Simulation summary

According to TPSS, tetragonal GeHf$_{2}$O$_{8}$Si in No. 119 has a photon energy at which the absorption coefficient reaches 10 μm⁻¹ of 5.618 eV, a reflectance at 589 nm of 11.98 %, a n at 589 nm of 2.059, an optical extinction coefficient at a wavelength of 589 nm of 0.000, a n at 193 nm of 2.653 and an optical extinction coefficient at a wavelength of 193 nm of 1.031.
At the HSEsol level, orthorhombic Ga$_{2}$SeSi in No. 43 shows a calculated E$_{g}$ of 1.69 eV.
According to SCAN, Sc2PBi in P63/mmc has a heat of formation of -1.23 eV per atom.
At the DFT-PBEsol level, trigonal In$_{4}$Ni$_{3}$Pt$_{2}$ in No. 156 shows a bulk modulus B of 128 GPa.
According to MACE-MPA-0 (machine-learned potential), tetragonal Ta$_{8}$V in No. 139 has an isotropic shear modulus μ (Hill approximation) of 41.50 GPa, a VRH-averaged elastic modulus E of 116.3 GPa, a C11 of 254.2 GPa, a C12 of 166.4 GPa, a C13 of 169.8 GPa and a C33 of 245.6 GPa.
According to DFT-PBEsol, orthorhombic ordered GaSb$_{0.5}$As$_{0.5}$ in No. 65 has an atomic volume of 27.0 Å3/atom.
At the DFT-PBEsol level, monoclinic Ag$_{2}$F$_{6}$Mn in No. 12 shows a lowest Γ-point phonon frequency excluding acoustic modes (imaginary reported as negative) of 16.95 cm-1.
At the DFT-HSE06 level, β-manganese(IV) oxide in No. 136 (+0.75% biaxial strain in the (001) plane) shows a calculated minimum direct band gap of 1.724 eV, a largest local spin magnetic moment μ$_{spin}$ of 2.533 μ_B, an energy difference ΔE with respect to the unstrained lattice of 1.540 meV/atom and a half-trace of the in-plane stress tensor (compression negative) of 3.549 GPa. Experimentally, unstrained MnO2 (P42/mnm) has an ordered moment of 2.34 μB (for Mn). Experimentally, unstrained MnO2 (pyrolusite, P42/mnm) has a band gap of 0.25 eV.